First-principles data

Task: estimate the HSEsol result for orthorhombic strontium titanium oxide (SrTiO3) (Amm2, no. 38) (-1% biaxial strain in the (010) plane).
Answer: theoretical direct band gap 3.948 eV
Experiment gives unstrained SrTiO3 (perovskite, Pm-3m) a smallest direct gap of 3.75 eV (ellipsometry).

Task: estimate the DFT (LDA) result for a nanosheet of ordered W0.5Mo0.5Se2 (+1% biaxial strain in its plane).
Answer: theoretical direct band gap 1.491 eV

Task: estimate the RPBE result for monoclinic SrLa2SnO6 (P21/c, no. 14) (at 6 GPa).
Answer: theoretical direct band gap 2.194 eV

Task: estimate the HSE06@PBE result for trigonal HfSn3S7Se (P3m1, no. 156).
Answer: theoretical direct band gap 2.013 eV

Q: What does DFT (PBE) give for Sr2AgInO4 (P4/mmm)?
A: The theoretical direct band gap is 1.669 eV.

Task: estimate the DFT (PBEsol) result for hexagonal BaAlBO3F2 (P-62c, no. 190).
Answer: theoretical direct band gap 6.420 eV
When it is measured, the optical gap is 7.52 eV (UV absorption edge).

Q: What does PBE0 give for rhombohedral ordered ZnSe0.5Te0.5 (R3m, no. 160)?
A: The theoretical direct band gap is 2.170 eV.
Measurements on ZnSe0.5Te0.5 (alloy, F-43m) find a band gap of 2.3 eV.

Task: estimate the hybrid DFT (HSE06) result for monoclinic Au2P3 (C2/m, no. 12) (+3% uniaxial strain along [001]) (remark: doubtful: the gap is so narrow that the bands may be crossed or inverted).
Answer: theoretical direct band gap 0.574 eV

Task: estimate the DFT (PBEsol) result for cubic Sr2FeI6 (Fm-3m, no. 225).
Answer: theoretical direct band gap 0.513 eV

Q: What does DFT (r2SCAN) give for orthorhombic Ba2SrTi3O9 (Cmmm, no. 65) (+1.2% uniaxial strain along [100])?
A: The theoretical direct band gap is 2.351 eV.

Q: What does PBE0@PBE give for SnPtS2Se2 (P3m1) (+1.12% shear strain between [11-20] and [0001]) (remark: doubtful)?
A: The theoretical direct band gap is 2.209 eV.

Task: estimate the HSE03 result for GaAlAs2 (P3m1).
Answer: theoretical direct band gap 1.408 eV

Q: What does PBE0@PBE give for Lu3AsSe3 (R3m)?
A: The theoretical direct band gap is 2.159 eV.

Q: What does r²SCAN+rVV10 give for monoclinic Pb3SnO4 (Pm, no. 6) (-1% biaxial strain in the (001) plane)?
A: The theoretical direct band gap is 1.948 eV.

Task: estimate the rev-vdW-DF2 result for orthorhombic niobia (Nb2O5) (Pmmn, no. 59).
Answer: theoretical direct band gap 2.804 eV
Experiment gives Nb2O5 (orthorhombic, Pbam) a band gap of 3.5 eV.

Q: What does hybrid DFT (HSE06) give for Hg6S5Se (P3m1) (on the lattice of Cd6S5Se)?
A: The theoretical direct band gap is 0.165 eV.